DFT results

tungsten gallium carbide W$_{2}$GaC (P6$_{3}$/mmc), under an applied pressure of 1.5 GPa; MACE-MPA-0 (machine-learned potential) (remark: without LO-TO splitting); highest-frequency Γ mode without LO–TO splitting: 396 cm-1
VRh7 (Fm-3m); rev-vdW-DF2; mean density of states in a window of roughly ±0.2 eV centred on E$_{F}$: 0.998 states/eV per atom
Al$_{6}$AsN$_{5}$ (P31m); r²SCAN; average κ$_{L}$ at 300 K: 50.33 W m-1 K-1; κ$_{L}$ (⊥ c, 300 K): 48.48 W m-1 K-1; κ$_{L}$,c(300 K): 54.04 W m-1 K-1; κ$_{l}$,avg (300 K, no isotope scattering): 50.35 W m-1 K-1
indium gallium nitride InGaN$_{2}$ (R$\bar{3}$m), under an applied pressure of 6 GPa; HSE; theoretical E$_{g}$: 1.88 eV [experiment: In0.5Ga0.5N (alloy, wurtzite, P63mc): band gap = 1.75 eV (film, 295 K, optical absorption)]
CaZnGeS$_{4}$ (I$\bar{4}$); HSE; formation enthalpy: -1.05 eV atom⁻¹
Ta3GeC (Cmcm); OFR2; mean density of states in a window of roughly ±0.2 eV centred on E$_{F}$: 0.383 states/eV per atom
A15 Fe, +2.4% (001) biaxial strain; MACE-MPA-0 (machine-learned potential); E(ε) − E(0): 13.22 meV per atom; average in-plane stress (tensile positive): 7.435 GPa
Sc-Ir-Ag compound Sc$_{3}$Ir$_{2}$Ag (Cmmm); LDA (remark: doubtful: it includes the strain energy of another functional's geometry); formation enthalpy: -0.81 eV atom⁻¹
AgNi2VS4 (P-42m), -1.2% uniaxial strain along [110]; MACE-MPA-0 (machine-learned potential); V/N: 20.9 A^3/atom
mercury zinc sulfide HgZn$_{4}$S$_{5}$ (I$\bar{4}$m2); HSE; formation enthalpy: -0.82 eV atom⁻¹
BaMgZnGa2 (I-4m2), +2% uniaxial strain along [110], other dimensions held; r²SCAN (remark: without LO-TO splitting); highest-frequency Γ mode without LO–TO splitting: 223 cm-1
molybdenum germanide Mo$_{2}$Ge$_{3}$ (I4/mmm); PBEsol+DMFT; maximum dynamically screened moment of a d shell in the paramagnetic state: 0.130 Bohr magnetons; largest instantaneous d-electron local moment: 1.757 Bohr magnetons; quasiparticle mass enhancement 1/Z: 1.120
Hg2ZnSe3 (P3m1); HSE; V/N: 27.3 A^3/atom
Ta-Au compound TaAu (P4/mmm); SevenNet-l3i5 (machine-learned potential); V/N: 17.8 A^3/atom
Cd-Ag-Zn compound CdAgZn (P$\bar{6}$m2); PET-MAD-S 1.6 (machine-learned potential); V/N: 17.5 A^3/atom
Cu3AuAg (C2/c); BEEF-vdW; formation enthalpy: 0.04 eV atom⁻¹